Calculated properties

formula & symmetry & case & theory & remark & highest optical phonon frequency at Γ [cm-1] & experiment \\
\hline
monoclinic Al2 Ga2 S7 Sr2 Te1 & Cm, No. 8 & uniaxial strain ∥ [100]: +2.4%, transverse dimensions constant & GGA-PBEsol & without LO-TO splitting & 453 & - \\
monoclinic Ca1 O5 Sn2 & C2/c, No. 15 & - & SevenNet-l3i5 (machine-learned potential) & without LO-TO splitting & 735 & - \\
emplectite CuBiS2 & - & at a pressure of 4.5 GPa & r²SCAN & without LO-TO splitting & 354 & - \\
rhombohedral Br6 Cs1 Li2 Sc1 & R-3, No. 148 & - & r²SCAN & without LO-TO splitting & 311 & - \\
orthorhombic Mn2 Se4 Si1 & Cmmm, No. 65 & - & MACE-MPA-0 (machine-learned potential) & without LO-TO splitting & 314 & - \\
trigonal Ge1 I6 Sc1 Tl1 & P312, No. 149 & - & GGA-PBEsol & without LO-TO splitting & 211 & - \\
orthorhombic Ba1 Ca1 O4 Sr2 & Cmmm, No. 65 & - & r²SCAN & without LO-TO splitting & 436 & - \\
tetragonal Nb1 Sb1 Zr1 & I4/mmm, No. 139 & +2% (100) biaxial strain & PET-MAD-S 1.6 (machine-learned potential) & without LO-TO splitting & 218 & - \\
Na2GeN2 & I4/mmm & - & LDA & without LO-TO splitting & 964 & - \\
monoclinic Pb1 Si1 Sn1 Sr2 & Pm, No. 6 & +2.4% (010) biaxial strain & HSE12s & without LO-TO splitting & 275 & - \\
tetragonal Nb1 Ni1 Ru2 & P4/mmm, No. 123 & - & HSE03 & without LO-TO splitting & 245 & - \\
orthorhombic Ag1 Cu2 P1 S4 & Pmn2_1, No. 31 & +0.8% [010] uniaxial strain & GGA-PBEsol & without LO-TO splitting & 491 & - \\
Pt2CoAl & P4/mmm & - & GGA-PBEsol & without LO-TO splitting & 279 & - \\
rhombohedral Cd3 Hg2 S5 & R3m, No. 160 & -1% [0001] uniaxial strain & r²SCAN & without LO-TO splitting & 294 & - \\
cubic Gd1 Ru2 & Fd-3m, No. 227 & - & r²SCAN & not the ground state; doubtful; without LO-TO splitting & 246 & - \\
monoclinic Pb5 Sn1 Te6 & C2/m, No. 12 & +2.25% (100) biaxial strain & rev-vdW-DF2 & without LO-TO splitting & 98 & - \\
trigonal Al2 Ba3 O9 W1 & P-3m1, No. 164 & - & PET-OMat-S+D3(BJ) (machine-learned potential) & without LO-TO splitting & 748 & - \\
monoclinic As4 Cd1 Hg1 Sr4 & Cm, No. 8 & +1% biaxial (001) strain at constant perpendicular cell length & HSE & without LO-TO splitting & 171 & - \\
tetragonal C2 N2 Ta1 Ti3 & I4/mmm, No. 139 & - & GFN1-xTB (tight binding) & without LO-TO splitting & 785 & - \\
monoclinic Br4 K2 Sn1 & C2/m, No. 12 & - & GGA-PBEsol & without LO-TO splitting & 136 & - \\
Ti2ZnGa3 & R-3m & - & GGA-PBEsol & without LO-TO splitting & 356 & - \\
CsBeP & P4/nmm & - & PET-OMat-S+D3(BJ) (machine-learned potential) & without LO-TO splitting & 552 & - \\
Mg2TiO4 & P-3m1 & - & r2SCAN+D3(BJ)-ATM & without LO-TO splitting & 775 & Mg2TiO4 (alloy, Fd-3m): highest zone-centre phonon = 728 cm⁻¹ (Raman spectroscopy) \\
hexagonal Au5 Mn1 & P-62m, No. 189 & at a pressure of 6 GPa & GGA-PBEsol & without LO-TO splitting & 188 & - \\
hexagonal Be5 Ti1 & P6/mmm, No. 191 & - & HSE & without LO-TO splitting & 781 & - \\
rhombohedral Hg2 S2 Te3 Zn3 & R3m, No. 160 & +1% (10-10) biaxial strain & GGA-PBEsol & without LO-TO splitting & 308 & - \\
hexagonal Bi1 Cu1 Sn1 & P6_3mc, No. 186 & - & r²SCAN & without LO-TO splitting & 171 & - \\
trigonal C6 Si3 Ta2 Ti1 & P3m1, No. 156 & strained +1.2% in shear between [0001] and [11-20] & r²SCAN & without LO-TO splitting & 786 & - \\
Cu2AgAu & P2/m & - & HSE & without LO-TO splitting & 200 & - \\
TiGeO4 & Cmmm & - & r²SCAN & without LO-TO splitting & 826 & - \\
monoclinic Mg2 S1 Se4 Te1 Zn4 & C2/m, No. 12 & with the lattice vectors of Mg2Cd4TeSSe4 & PET-MAD-S 1.6 (machine-learned potential) & without LO-TO splitting & 248 & - \\
A15 Cr3Si & - & -3% biaxial (111) strain at constant perpendicular cell length & HSE & without LO-TO splitting & 491 & - \\